Calculated properties

- hexagonal La2O3 [P-3m1], -2% uniaxial strain along [0001]: GGA-PBE volume 16.4 Å³ per atom [measured: unstrained La2O3 (Ia-3): volume = 18.62 Å³/atom (diffraction)]
- HfTa₂NbC₄ [Cm], -2.25% biaxial strain parallel to (001): r²SCAN volume 11.1 Å³ per atom
- Ti₂RuNiSi₂ [P2₁/m]: PET-OMat-S (machine-learned potential) volume 13.9 Å³ per atom
- Ruddlesden–Popper Sr₃V₂O₇: revPBE volume 12.9 Å³ per atom
- Ba₂CoAlO₅ [Imma]: PBE+U volume 14.0 Å³ per atom
- 3C-carborundum [F4̄3m], +3% biaxial strain parallel to (001): Tersoff (force field) volume 10.7 Å³ per atom [measured: unstrained SiC (F-43m): volume = 10.35 Å³/atom (diffraction)]
- Cs₂TlVF₆ [Fm3̄m]: PET-OMat-S (machine-learned potential) volume 20.9 Å³ per atom [measured: volume = 19.68 Å³/atom (diffraction)]
- rock-salt HfC [Fm-3m], +3% biaxial strain in the (110) plane: r²SCAN volume 13.0 Å³ per atom
- Tl₂ZnZrS₄ [C2/m], +2% biaxial strain parallel to (001): PET-MAD-S 1.6 (machine-learned potential) volume 23.8 Å³ per atom
- ordered Ga₀.₂₅Al₀.₇₅N [Cm], -1.5% biaxial strain parallel to (001): PET-OMAD-S (machine-learned potential) volume 10.5 Å³ per atom
- neodymium dioxide [Fm3̄m], at a pressure of 4 GPa: PET-OMat-S (machine-learned potential) volume 14.8 Å³ per atom
- zinc metal [P6/mmm]: GGA-PBE volume 15.7 Å³ per atom [measured: Zn (P63/mmc): volume = 15.21 Å³/atom (diffraction)]
- hafnium disilicide [Fddd]: r²SCAN volume 16.0 Å³ per atom [measured: HfSi2 (Cmcm): volume = 16.23 Å³/atom (diffraction)]
- NbMo₃S₇Se [P3m1], -1% biaxial strain parallel to (0001): PBE+D3(BJ) volume 17.6 Å³ per atom
- ordered Hf₀.₁₂₅Ti₀.₈₇₅N [P2/m], -1.5% biaxial strain parallel to (100): DFT-LDA volume 9.2 Å³ per atom
- Pt2GeSi [Pmn21], +0.5% biaxial strain in the (010) plane: SevenNet-l3i5 (machine-learned potential) volume 16.2 Å³ per atom